Computed values

Boltzmann equation in r2SCAN predicts that ordered Sc0.25Al0.75N (space group Pmn21, No. 31) (temperature: 300) has an average κL (r2SCAN, 300 K) of 61.0 W m-1 K-1, a worst-direction phonon thermal conductivity kph at 300 K (Boltzmann transport, r2SCAN) of 52.88 W m-1 K-1, a κph anisotropy ratio (max/min, 300 K, r2SCAN-BTE) of 1.27, a ⟨Γ/ω⟩ (phonon BTE, r2SCAN, 300 K) of 0.40 % and a proportion of κL due to wave-like phonon tunnelling at 300 K (Boltzmann equation, r2SCAN) of 1.00 %.

DFT (r2SCAN) predicts that In3AuO6 (space group P-1, No. 2) has an E_f of -1.4 eV atom⁻¹.

r2SCAN+rVV10 gives a (112) slab of SnCaSr (space group Pnma, No. 62) a specific surface energy of 0.8 J m⁻².

DFT (r2SCAN) predicts that MgIr3 (space group Imm2) has an elastic shear modulus of 137 GPa and a Young's modulus of elasticity of 351 GPa.

an optimally tuned hybrid with spin-orbit coupling gives ZnCa2N2 (space group I4/mmm, No. 139) a calculated energy gap of 1.8 eV. Measurements on ZnCa2N2 (I4/mmm) find an optical gap of 1.6 eV (roughly, an indirect gap, at 300 K, by diffuse reflectance, on a polycrystal).

DFT-PBEsol predicts that Y3Se2S2 (space group C2/m, No. 12) has an electrical resistivity at 300 K of 34 micro-ohm cm.

DFT-PBEsol gives Cu5Sn2 (space group Cmcm) a ρ of 8.90 g/cm^3, a ΔE vs. competing phases of 25 meV/atom and a density of states at the Fermi energy of 0.35 per eV per atom.

DFT (r2SCAN) predicts that the (0001) surface of KCaBiCl6 (space group P-31c) (remark: may be polar) has a specific surface energy of 0.3 J m⁻².

DFT (r2SCAN) gives BiTi3Te (space group P4/nmm, No. 129) an elastic shear modulus of 19 GPa and a Young's modulus of elasticity of 49 GPa.

r2SCAN+rVV10 gives ZrNi4Zn (space group F-43m) an E_f of -0.4 eV atom⁻¹.

DFT-PBEsol predicts that Al4NiY (space group Cmcm, No. 63) has an atomic volume of 17 Å³ per atom.

hybrid DFT (HSE06) gives B-type Ho2O3 (remark: 4f levels left out) a calculated energy gap of 5.7 eV. In the lab, Ho2O3 (Ia-3) shows a band gap of 5.3 eV.

hybrid DFT (HSE06) predicts that Sr2In2O5 (space group Pbcm) has a net magnetic moment μ of 0.0 μ_B/atom.

r2SCAN+rVV10 predicts that a (10-1) slab of DyHCl2 (space group P21/m, No. 11) has a specific surface energy of 0.3 J m⁻².

r2SCAN+rVV10 gives Tl2S5 (space group P212121, No. 19) a net magnetic moment μ of 0.0 μ_B/atom.

DFT (r2SCAN) predicts that Mn7Ni9 (space group I4/mmm) has a bulk modulus K of 160 GPa.